DFT results

* CdI2-type HfS2: vdW-DF3-opt2 calculated bandgap 0.85 eV; vs experiment: band gap = 1.96 eV (1T octahedral layered)
* CuMg2BS4 (I-4): DD-r2SCANH with spin-orbit coupling calculated bandgap 3.72 eV
* LaPO (P21/m): HSE06 calculated bandgap 0.29 eV
* La8Si5ON14 (P-1): HSE06 calculated bandgap 3.40 eV
* Sr2Ca2Bi2S (I4/mmm): HSE06 calculated bandgap 1.26 eV
* RbCOF3 (P21/c): DD-RSH-CAM with spin-orbit coupling calculated bandgap 12.46 eV
* orthorhombic FeSi2: DD-r2SCANH calculated bandgap 1.21 eV; vs experiment: band gap = 0.85 eV (β, direct, approximate)
* MgZnSnO4 (Imma): HSE06 calculated bandgap 3.94 eV